First-principles data

Cs2SnBr4I2 (I4/mmm), on the lattice of Cs2SnCl4I2; r²SCAN; shear modulus (Hill average) 6.85 GPa; Young's modulus (Hill average) 18.44 GPa; elastic constant C11 27.19 GPa; elastic constant C12 12.83 GPa; elastic constant C13 19.15 GPa
SrCdCu4O6 (Pmm2); SevenNet-0 (machine-learned potential); shear modulus (Hill average) 26.47 GPa; Young's modulus (Hill average) 71.09 GPa; Poisson's ratio (Hill average) 0.343; longitudinal speed of sound in a polycrystal 4.366 km/s; transverse speed of sound in a polycrystal 2.135 km/s; elastic Debye temperature 302.8 K
Hf3Co2Ga3 (P-62m); PET-OMat-S (machine-learned potential); shear modulus (Hill average) 68.08 GPa; Young's modulus (Hill average) 173.9 GPa; elastic constant C11 205.9 GPa; elastic constant C12 96.94 GPa; elastic constant C13 91.83 GPa; elastic constant C33 198.2 GPa
Mn2Ru3Zn (P-3m1); PET-OMat-S (machine-learned potential); shear modulus (Hill average) 86.93 GPa; Young's modulus (Hill average) 227.1 GPa; elastic constant C11 345.5 GPa; elastic constant C12 133.9 GPa; elastic constant C13 105.1 GPa; elastic constant C33 376.2 GPa
V4Al5Ti3Zr4 (I4mm, No. 107); PET-OMat-S (machine-learned potential); shear modulus (Hill average) 46.20 GPa; Young's modulus (Hill average) 121.6 GPa; elastic constant C11 162.1 GPa; elastic constant C12 72.60 GPa; elastic constant C13 93.59 GPa; elastic constant C33 145.5 GPa
TaNi7 (Fm-3m); EAM (force field); shear modulus (Hill average) 89.55 GPa; Young's modulus (Hill average) 233.4 GPa; elastic constant C11 272.3 GPa; elastic constant C12 160.0 GPa; elastic constant C44 122.5 GPa; Poisson's ratio (Hill average) 0.303
Au2PBi (I-42d, No. 122); PET-OMAD-S (machine-learned potential); shear modulus (Hill average) 15.67 GPa; Young's modulus (Hill average) 44.19 GPa; elastic constant C11 79.99 GPa; elastic constant C12 69.18 GPa; elastic constant C13 76.49 GPa; elastic constant C33 201.2 GPa
AuCuTa6 (P4/mmm, No. 123); PET-OMAD-S (machine-learned potential); shear modulus (Hill average) 47.87 GPa; Young's modulus (Hill average) 132.2 GPa; elastic constant C11 221.2 GPa; elastic constant C12 194.8 GPa; elastic constant C13 146.0 GPa; elastic constant C33 249.6 GPa
FeGe2C6P6 (P-3), on the lattice of FePb2C6P6; rVV10; shear modulus (Hill average) 7.52 GPa; Young's modulus (Hill average) 17.32 GPa; elastic constant C11 21.50 GPa; elastic constant C12 2.99 GPa; elastic constant C13 4.55 GPa
CuNiCoW (Pmmm, No. 47); SevenNet-0 (machine-learned potential) (remark: doubtful: it relaxed to a cell whose proportions differ from the given one's by over 8%); shear modulus (Hill average) 80.50 GPa; Young's modulus (Hill average) 217.6 GPa; Poisson's ratio (Hill average) 0.352; longitudinal speed of sound in a polycrystal 5.320 km/s; transverse speed of sound in a polycrystal 2.545 km/s; elastic Debye temperature 370.2 K
Ca2VInAl2S8 (P-42m); r²SCAN; shear modulus (Hill average) 19.38 GPa; Young's modulus (Hill average) 50.24 GPa; elastic constant C11 60.13 GPa; elastic constant C12 28.59 GPa; elastic constant C13 19.18 GPa; elastic constant C33 128.7 GPa
HgIr7 (Fm-3m, No. 225); PET-OMAD-S (machine-learned potential); shear modulus (Hill average) 175.0 GPa; Young's modulus (Hill average) 440.6 GPa; elastic constant C11 479.7 GPa; elastic constant C12 217.1 GPa; elastic constant C44 212.1 GPa; Poisson's ratio (Hill average) 0.259
FeBi2F8 (C2/m); PET-OMat-S (machine-learned potential); shear modulus (Hill average) 26.35 GPa; Young's modulus (Hill average) 68.16 GPa; Poisson's ratio (Hill average) 0.293; longitudinal speed of sound in a polycrystal 3.805 km/s; transverse speed of sound in a polycrystal 2.058 km/s; elastic Debye temperature 276.2 K
NaO2Cl (C2/c, No. 15); MACE-MPA-0 (machine-learned potential); shear modulus (Hill average) 10.51 GPa; Young's modulus (Hill average) 27.19 GPa; Poisson's ratio (Hill average) 0.293; longitudinal speed of sound in a polycrystal 3.903 km/s; transverse speed of sound in a polycrystal 2.111 km/s; elastic Debye temperature 278.9 K
Cu3Mo13 (Amm2); EAM (force field); shear modulus (Hill average) 104.2 GPa; Young's modulus (Hill average) 267.2 GPa; Poisson's ratio (Hill average) 0.282; longitudinal speed of sound in a polycrystal 5.925 km/s; transverse speed of sound in a polycrystal 3.265 km/s; elastic Debye temperature 436.7 K
LiNGeO (R-3); MACE-MPA-0 (machine-learned potential); shear modulus (Hill average) 16.29 GPa; Young's modulus (Hill average) 43.99 GPa; elastic constant C11 71.45 GPa; elastic constant C12 34.50 GPa; elastic constant C13 41.74 GPa; elastic constant C33 62.26 GPa
Li7Co (Fm-3m, No. 225); PET-OMat-S (machine-learned potential) (remark: not the ground state); shear modulus (Hill average) 6.87 GPa; Young's modulus (Hill average) 18.16 GPa; elastic constant C11 20.73 GPa; elastic constant C12 15.01 GPa; elastic constant C44 12.19 GPa; Poisson's ratio (Hill average) 0.321
CoIrLaSi2 (I-4m2, No. 119); MACE-MPA-0 (machine-learned potential); shear modulus (Hill average) 71.57 GPa; Young's modulus (Hill average) 180.9 GPa; elastic constant C11 218.9 GPa; elastic constant C12 80.38 GPa; elastic constant C13 90.66 GPa; elastic constant C33 188.9 GPa
La2TaNbO8 (C2); SevenNet-l3i5 (machine-learned potential); shear modulus (Hill average) 46.14 GPa; Young's modulus (Hill average) 121.5 GPa; Poisson's ratio (Hill average) 0.317; longitudinal speed of sound in a polycrystal 5.090 km/s; transverse speed of sound in a polycrystal 2.637 km/s; elastic Debye temperature 363.1 K
Ti (P6/mmm, No. 191); EAM (force field); shear modulus (Hill average) 32.28 GPa; Young's modulus (Hill average) 87.98 GPa; elastic constant C11 178.7 GPa; elastic constant C12 100.5 GPa; elastic constant C13 47.24 GPa; elastic constant C33 214.7 GPa [lab value: shear modulus 60 GPa (polycrystal, resonant ultrasound), Young's modulus 152 GPa (polycrystal, resonant ultrasound), C11 178.9 GPa (300 K, measured polycrystal stiffness), C12 90.2 GPa (300 K, measured polycrystal stiffness), C13 60.8 GPa (300 K, measured polycrystal stiffness), C33 228.4 GPa (300 K, measured polycrystal stiffness)]
Fe5Cr3 (Cmmm, No. 65); MEAM (force field); shear modulus (Hill average) 28.91 GPa; Young's modulus (Hill average) 82.27 GPa; Poisson's ratio (Hill average) 0.423; longitudinal speed of sound in a polycrystal 5.325 km/s; transverse speed of sound in a polycrystal 1.950 km/s; elastic Debye temperature 288.9 K
Ni7PdPt4 (P-1, No. 2); EAM (force field); shear modulus (Hill average) 52.90 GPa; Young's modulus (Hill average) 145.9 GPa; Poisson's ratio (Hill average) 0.380; longitudinal speed of sound in a polycrystal 4.318 km/s; transverse speed of sound in a polycrystal 1.903 km/s; elastic Debye temperature 277.1 K
ordered Hf0.5Zr1.5PbAs (P3m1, No. 156); SevenNet-0 (machine-learned potential); shear modulus (Hill average) 24.74 GPa; Young's modulus (Hill average) 68.48 GPa; elastic constant C11 111.8 GPa; elastic constant C12 88.05 GPa; elastic constant C13 87.98 GPa; elastic constant C33 138.0 GPa
NaCuFeTeSe (P3m1); PET-OMat-S (machine-learned potential); shear modulus (Hill average) 15.96 GPa; Young's modulus (Hill average) 41.74 GPa; elastic constant C11 63.65 GPa; elastic constant C12 27.27 GPa; elastic constant C13 22.51 GPa; elastic constant C33 55.43 GPa
Al3Ga4Sb4As3 (R3m, No. 160); PET-OMAD-S (machine-learned potential); shear modulus (Hill average) 29.53 GPa; Young's modulus (Hill average) 75.04 GPa; elastic constant C11 98.00 GPa; elastic constant C12 33.87 GPa; elastic constant C13 29.55 GPa; elastic constant C33 108.8 GPa
CaIr2In2 (P21/m); MACE-MPA-0 (machine-learned potential); shear modulus (Hill average) 17.48 GPa; Young's modulus (Hill average) 48.96 GPa; energy relative to the Fmmm structure 25.12 meV/atom; Poisson's ratio (Hill average) 0.401; longitudinal speed of sound in a polycrystal 3.315 km/s; transverse speed of sound in a polycrystal 1.349 km/s
Hg6STe5 (P3m1, No. 156); GGA-PBEsol; shear modulus (Hill average) 12.99 GPa; Young's modulus (Hill average) 35.41 GPa; elastic constant C11 60.27 GPa; elastic constant C12 37.36 GPa; elastic constant C13 29.11 GPa; elastic constant C33 74.94 GPa
PdZrSi (Pnma, No. 62); r²SCAN; shear modulus (Hill average) 97.74 GPa; Young's modulus (Hill average) 246.5 GPa; Poisson's ratio (Hill average) 0.261; longitudinal speed of sound in a polycrystal 6.302 km/s; transverse speed of sound in a polycrystal 3.585 km/s; elastic Debye temperature 466.7 K
GaAu3Ca2 (R-3m, No. 166), in the Ca2Pd3Ga lattice; SevenNet-l3i5 (machine-learned potential); shear modulus (Hill average) 28.21 GPa; Young's modulus (Hill average) 77.80 GPa; elastic constant C11 138.7 GPa; elastic constant C12 79.26 GPa; elastic constant C13 89.37 GPa; elastic constant C33 183.6 GPa
ordered Mg0.5Cd0.5S (P-4m2, No. 115); SevenNet-0 (machine-learned potential); shear modulus (Hill average) 18.40 GPa; Young's modulus (Hill average) 49.56 GPa; elastic constant C11 84.27 GPa; elastic constant C12 30.89 GPa; elastic constant C13 46.95 GPa; elastic constant C33 67.39 GPa
C4H6O4 (P21/c, No. 14); rVV10; shear modulus (Hill average) 5.24 GPa; Young's modulus (Hill average) 13.98 GPa; Poisson's ratio (Hill average) 0.333
Cs2AgAuS2 (P-6m2); vdW-DF3-opt1; shear modulus (Hill average) 16.11 GPa; Young's modulus (Hill average) 42.59 GPa; elastic constant C11 76.06 GPa; elastic constant C12 51.78 GPa; elastic constant C13 18.02 GPa; elastic constant C33 51.93 GPa